DFT results

| formula | space group | case | theory | remark | result | experiment |
|---|---|---|---|---|---|---|
| CsNa2H3 | Immm | - | HSEsol | - | calculated band gap 3.7 eV | - |
| L10 HgPd | - | - | MACE-MPA-0 (machine-learned potential) | - | volume 18 Å3/atom | volume = 16.91 Å³/atom (diffraction) |
| ordered ZnS₀.₅Te₀.₅ | No. 122 | - | Stillinger-Weber (force field) | - | c44 44.19 GPa; Poisson's ratio (Voigt–Reuss–Hill average) 0.332; speed of sound (longitudinal, polycrystalline) 5.241 km/s; polycrystalline transverse sound velocity 2.630 km/s; Debye temperature (elastic) 303.7 K | - |
| rubidium hydrogen selenate (RbHSeO₄) | No. 1 | neutral vacant O site (site 3 of 12), 42-atom host supercell | HSE06 hybrid DFT | - | calculated largest energy gap near the Fermi level 4.601 eV; calculated highest occupied to lowest unoccupied eigenvalue gap 4.601 eV | - |
| ordered PbSe₀.₅Te₀.₅ | No. 31 | (100) surface plane, 11.4 Å thick film | TM | - | CBM depth below vacuum 4.0 eV | - |
| rock-salt TiC | Fm-3m | Lu substituting for Ti, 1 in 16 | DFT (PBEsol) | - | substitution energy E_sub 2.1 eV | - |
| perovskite YGaO3 | Pnma | Se substituting for O (4-fold site), 1 in 24 | HSE06 hybrid DFT | - | substitution energy E_sub 6.0 eV | - |
| As₃Se₄ | No. 166 | 2D sheet, layer count 1 | HSE06+D3(BJ) | - | density of states within about 0.2 eV of the Fermi energy 0.371 states/eV per atom | - |
| Cu₂MgSi₂Sr | No. 12 | - | DFT (PBEsol) | - | a-axis length 7.174 Å; cell length b 4.141 Å; cell parameter along the c axis 7.204 Å; ρ 4.581 g/cm^3; average nearest-neighbor distance 2.583 Å; average nearest-neighbor distance around Cu (CN = 3) 2.404 Å | - |
| CaMnOS | No. 36 | (100) surface plane, 7.5 Å thick film | r2SCAN meta-GGA | not the ground state; doubtful: the cells may differ in a second way, such as a distortion that only some of them made, so their differences needn't come from the stated change | CBM depth below vacuum 2.3 eV | - |
| kesterite BeCu₂Se₄Sn | - | Pb on the Sn site, 1 out of 4 | SG4 | - | substitution energy E_sub 0.7 eV | - |
| Ir₂RhTe₆ | No. 12 | Bi on the Te site (next to 3 Ir), 8.33% Bi substitution | TASK | - | density of states within about 0.4 eV of the Fermi energy 0.306 states/eV per atom | - |
| MoN₄Nb₂Zr | No. 156 | neutral vacant Zr site, 32-atom cell, chemical potentials of the pure elements | r2SCAN+SOC | doubtful: it includes the strain energy of another functional's geometry | defect formation energy 0.8 eV | - |
| Lu₂MnSe₄ | No. 141 | - | vdW-DF | - | largest atomic spin magnetic moment 4.360 μ_B | - |
| Zr2TaSi2 | P4/mbm | (100) surface, 17.1 Å film | DFT (PBEsol) | - | density of states within about 0.2 eV of the Fermi energy 0.708 states/eV per atom | - |
| MgHgSi2As4 | I-4 | Se substituting for As, 1 in 20 | PET-OMAD-S (machine-learned potential) | - | substitution energy E_sub -0.3 eV | - |